DFT results

Crystal; Space group; System; Functional; Remark; Volume [Å³/atom]; measured
δ-WN; P-6m2; -; SevenNet-0 (machine-learned potential); -; 10; volume 10.23 Å³/atom (diffraction)
orthorhombic GeSnO4; Cmmm; -; LDA; -; 10; -
orthorhombic HfTi3O8; C222; -1% (001) biaxial strain; PET-OMat-S (machine-learned potential); -; 12; -
trigonal SrBi2O6; P-31m; ε_[0001] = -1.5%, uniaxial; MACE-MPA-0 (machine-learned potential); -; 17; unstrained SrBi2O6 (P-31m): volume 15.77 Å³/atom (diffraction)
rhombohedral SnPbSe2; R-3m; -1.2% (10-10) biaxial strain; PBE; -; 29; -
monoclinic HfZrSe4; P21/m; -; LDA; -; 25; -
PtS2; P-3m1; -; GFN1-xTB (tight binding); -; 16; volume 18.26 Å³/atom (diffraction)
orthorhombic LaYPt4Si4; Cmmm; ε_[100] = +0.5%, uniaxial; PBEsol; -; 18; -
zincblende AlP; -; -; GFN1-xTB (tight binding); -; 22; -
Ba2AgO6I; Fm-3m; -; PBE; -; 16; -
BaCrSb2; I4/mmm; -; SevenNet-l3i5 (machine-learned potential); doubtful: it relaxed to a cell whose proportions differ from the given one's by over 8%; 31; -
ZrGa2-type TiAl2; -; ε_[010] = +1%, uniaxial; PBE; -; 16; unstrained TiAl2 (Cmmm): volume 16.09 Å³/atom (diffraction)
tetragonal HfGeZr2O8; I-42m; -; PBEsol; -; 11; -
rhombohedral MgZnO2; R-3m; +0.75% (0001) biaxial strain; rigid-ion Morse (force field); -; 9; -
rhombohedral La3AlO6; R-3; -; SevenNet-0 (machine-learned potential); -; 16; -
B1 ZnO; -; -1% (001) biaxial strain; PBE; -; 10; unstrained ZnO (P63mc): volume 11.90 Å³/atom (298 K, diffraction)